First-principles data

1. EuPd3B in No. 221: r2SCAN+rVV10 largest atom-resolved magnetic moment 6.70 Bohr magnetons, magnetic polarization J 0.00 T, absolute value of the spin polarization at EF 0.00 %, lowest energy among non-FM spin configurations, referenced to FM -13 meV per magnetic atom
2. Co4Al3Ge in No. 47: r2SCAN meta-GGA largest atom-resolved magnetic moment 0.78 Bohr magnetons, magnetic polarization J 0.00 T, absolute value of the spin polarization at EF 0.00 %, lowest energy among non-FM spin configurations, referenced to FM -13 meV per magnetic atom
3. Fe5SiB2 in I4/mcm: r2SCAN meta-GGA largest atom-resolved magnetic moment 2.57 Bohr magnetons, magnetic polarization J 1.66 T, absolute value of the spin polarization at EF 38 %, lowest energy among non-FM spin configurations, referenced to FM 32 meV per magnetic atom [observed: saturation moment per atom 1.133 μB (tetragonal Cr5B3 type, ceramic, 5 K, SQUID magnetometry)]
4. VAs in No. 194: r2SCAN+rVV10 largest atom-resolved magnetic moment 1.52 Bohr magnetons, magnetic polarization J 0.00 T, absolute value of the spin polarization at EF 0.00 %, lowest energy among non-FM spin configurations, referenced to FM -95.5 meV per magnetic atom
5. MnAu3In20Se32 in No. 42: r2SCAN+rVV10 (remark: the magnetic order is undecided) largest atom-resolved magnetic moment 4.27 Bohr magnetons, magnetic polarization J 0.04 T, absolute value of the spin polarization at EF 7 %, lowest energy among non-FM spin configurations, referenced to FM 0.0 meV per magnetic atom
6. Li3Pu2Rh4 in No. 139: r2SCAN meta-GGA (remark: the magnetic order is undecided) largest atom-resolved magnetic moment 4.27 Bohr magnetons, magnetic polarization J 0.00 T, absolute value of the spin polarization at EF 0.00 %, lowest energy among non-FM spin configurations, referenced to FM -128 meV per magnetic atom
7. TaTe7S16 in No. 166: HSE06+D3 largest atom-resolved magnetic moment 0.38 Bohr magnetons, magnetic polarization J 0.02 T
8. Ba3ThRu2O9 in No. 15: r2SCAN meta-GGA largest atom-resolved magnetic moment 0.76 Bohr magnetons, magnetic polarization J 0.00 T, lowest energy among non-FM spin configurations, referenced to FM -4 meV per magnetic atom
9. MnGe2Se4 in No. 8: r2SCAN+rVV10 largest atom-resolved magnetic moment 3.64 Bohr magnetons, magnetic polarization J 0.00 T, absolute value of the spin polarization at EF 0.00 %, lowest energy among non-FM spin configurations, referenced to FM -4 meV per magnetic atom
10. Zr48CrSi15 in No. 1: r2SCAN meta-GGA (remark: the magnetic order is undecided) largest atom-resolved magnetic moment 2.92 Bohr magnetons, magnetic polarization J 0.00 T, absolute value of the spin polarization at EF 0.00 %, lowest energy among non-FM spin configurations, referenced to FM -2 meV per magnetic atom
11. MgVO3 in No. 62: r2SCAN+U largest atom-resolved magnetic moment 0.78 Bohr magnetons, magnetic polarization J 0.00 T, lowest energy among non-FM spin configurations, referenced to FM -13 meV per magnetic atom
12. Co3Al2B2 in No. 65: r2SCAN+rVV10 largest atom-resolved magnetic moment 0.83 Bohr magnetons, magnetic polarization J 0.38 T, absolute value of the spin polarization at EF 6 %, lowest energy among non-FM spin configurations, referenced to FM 22 meV per magnetic atom
13. Sc6Co5 in Immm: r2SCAN meta-GGA largest atom-resolved magnetic moment 1.21 Bohr magnetons, magnetic polarization J 0.00 T, absolute value of the spin polarization at EF 0.00 %, lowest energy among non-FM spin configurations, referenced to FM -45 meV per magnetic atom
14. TiNiSi-type MnNiSi: r2SCAN meta-GGA largest atom-resolved magnetic moment 3.15 Bohr magnetons, magnetic polarization J 0.99 T, absolute value of the spin polarization at EF 10 %, lowest energy among non-FM spin configurations, referenced to FM 55 meV per magnetic atom [observed: saturation moment per atom 0.8733 μB (saturation magnetization)]
15. Ba2In in No. 62: r2SCAN+rVV10 (remark: the magnetic order is undecided) largest atom-resolved magnetic moment 0.09 Bohr magnetons, magnetic polarization J 0.03 T, absolute value of the spin polarization at EF 12 %
16. Fe2Co13 in No. 2: r2SCAN meta-GGA largest atom-resolved magnetic moment 2.91 Bohr magnetons, magnetic polarization J 2.08 T, absolute value of the spin polarization at EF 61 %, lowest energy among non-FM spin configurations, referenced to FM 111 meV per magnetic atom